Simulation summary

CaPb2MgO6 in R3 / r2SCAN meta-GGA / cell volume per atom 13 Å3/atom
NiCu2Au13 in I4/mmm / r2SCAN meta-GGA / cell volume per atom 16 Å3/atom
Sc2CI2 in P-3m1 / r2SCAN+D4 / cell volume per atom 23 Å3/atom
NiThO in P4/mmm / r2SCAN meta-GGA / cell volume per atom 17 Å3/atom
Ag2ZnSiSe4 in I-4 / r2SCAN+rVV10 / cell volume per atom 24 Å3/atom
InAl4 in R-3m / r2SCAN meta-GGA / cell volume per atom 18 Å3/atom
Ba3Ni2PtO9 in Pnma / r2SCAN+U / cell volume per atom 14 Å3/atom
InW2N3 in P-6m2 / r2SCAN+rVV10 / cell volume per atom 12 Å3/atom
alpha-TiCr2 / r2SCAN meta-GGA / cell volume per atom 13 Å3/atom; vs experiment: TiCr2 (P63/mmc): volume = 14.05 Å³/atom (diffraction)
LiCaCuZrF8 in I-4 / HSE06 hybrid DFT / cell volume per atom 12 Å3/atom
ThCo3 in P63/mmc / r2SCAN meta-GGA / cell volume per atom 15 Å3/atom
Mg38TeSe31S6 in P-6 / r2SCAN meta-GGA / cell volume per atom 20 Å3/atom
Ca(O2)2 in I41/amd / r2SCAN+rVV10 / cell volume per atom 13 Å3/atom
PbIn4Te3 in I4/mcm / r2SCAN+rVV10 / cell volume per atom 31 Å3/atom
Y4Pd7Pt8 in P4/m / r2SCAN meta-GGA / cell volume per atom 17 Å3/atom
MgInAlSnSb4 in P222 / r2SCAN+rVV10 / cell volume per atom 33 Å3/atom